formula  symmetry  case  theory  result  experiment
magnesium boron nitride  P4/mmm  at a pressure of 8 GPa  r2SCANh  computed smallest direct gap 1.459 eV  -
tetragonal BaTiO3  P4mm  -  WC  computed smallest direct gap 2.139 eV  smallest direct gap = 3.05 eV (298 K, optical absorption)
Ag1 Hg1 In1 S3  Cm  -  DFT-HSE06  computed smallest direct gap 0.845 eV  -
Cd1 I6 Sr2  C2/m  -  DFT-r2SCAN  computed smallest direct gap 2.795 eV  -
K2 P1 Rb1  Fm-3m  -  DD-RSH-CAM  computed smallest direct gap 1.824 eV  -
S2 Se4 Sn2 Zr1  P3m1  uniaxial strain ε = -2.4% along [0001]  HSEsol  computed smallest direct gap 1.573 eV  -
Cd1 Cl6 Cs1 Tl1  P312  (0001)-plane biaxial strain: +1.5%  r2SCAN50+SOC  computed smallest direct gap 6.468 eV  -
Ag2In2SeS3  C2  +1.5% biaxial strain in the (001) plane  DFT-PBEsol  computed smallest direct gap 0.147 eV  -
Ac1 Li2 Na1 P2  P-3m1  (0001)-plane biaxial strain: -4.5%  HISS+SOC  computed smallest direct gap 1.771 eV  -
Al1 In1 Sb2  P-4m2  -  M06-SX  computed smallest direct gap 1.321 eV  -
Ag1 Cu1 Ge1 Hg1 Se4  I-4  +1% (100) biaxial strain, out-of-plane dimension fixed  DFT-HSE06  computed smallest direct gap 0.374 eV  -
lutetium sulfide  Fddd  -  HLE17  computed smallest direct gap 2.877 eV  -
As6 Ga5 In1  P3m1  -  DFT-HSE06  computed smallest direct gap 0.837 eV; hole mass (harmonic mean over directions) 0.162 m_e  -
double perovskite Ba2ScSbO6  -  same cell size and shape as Ba2GaSbO6  DFT-HSE06  computed smallest direct gap 6.100 eV  unstrained Ba2ScSbO6 (Fm-3m): band gap = 4.2 eV (powder, diffuse reflectance)
Ba2 O6 S1 Sr1  Fm-3m  -  sX-LDA  computed smallest direct gap 5.301 eV  -
K3 S1 Sc3 Se2 Te3  Cm  uniaxial strain ε = +0.8% along [100]  DFT-HSE06  computed smallest direct gap 2.335 eV  -
Mg2TiO4  P-3m1  +4.5% shear strain between [1-100] and [0001]  DFT-PBEsol  computed smallest direct gap 4.407 eV  -
Al1 Ga2 N4 Sc1  Amm2  uniaxial strain ε = +1.5% along [100]  GW (G₀W₀@r2SCAN)  computed smallest direct gap 4.028 eV  -
Br6 La1 Rb3  C2/m  -  DD-RSH-CAM  computed smallest direct gap 7.588 eV  -
Cu2 K2 S4 Th1  C2/m  at a pressure of 1.5 GPa  DFT-HSE06  computed smallest direct gap 2.014 eV  Cu2 K2 S4 Th1 (C2/m) at ambient pressure: band gap = 2.17 eV (optical measurement)
Mg1 Te2 Zn1  I-42d  (110)-plane biaxial strain: -1%  HSEsol+SOC  computed smallest direct gap 2.443 eV; energy relative to the unstrained cell 1.401 meV/atom; mean in-plane stress, positive in tension -0.739 GPa  -
tetragonal platinum(II) sulfide  -  (110)-plane biaxial strain: -1.6%  DFT-HSE06  computed smallest direct gap 1.911 eV; energy relative to the unstrained cell 4.832 meV/atom; mean in-plane stress, positive in tension -2.584 GPa  unstrained PtS (tetragonal, B17, P42/mmc): optical gap = 0.8 eV (polycrystal)
Mg2 S1 Se4 Zn3  R3m  (10-10)-plane biaxial strain: -0.8%  PBE0  computed smallest direct gap 3.312 eV; energy relative to the unstrained cell 0.968 meV/atom; mean in-plane stress, positive in tension -0.821 GPa  -
Al1 Ga2 In1 Sb4  I-4  +3% [110] uniaxial strain, lateral dimensions fixed  DFT-HSE06  computed smallest direct gap 0.659 eV; energy relative to the unstrained cell 8.025 meV/atom; uniaxial stress, positive in tension 2.744 GPa  -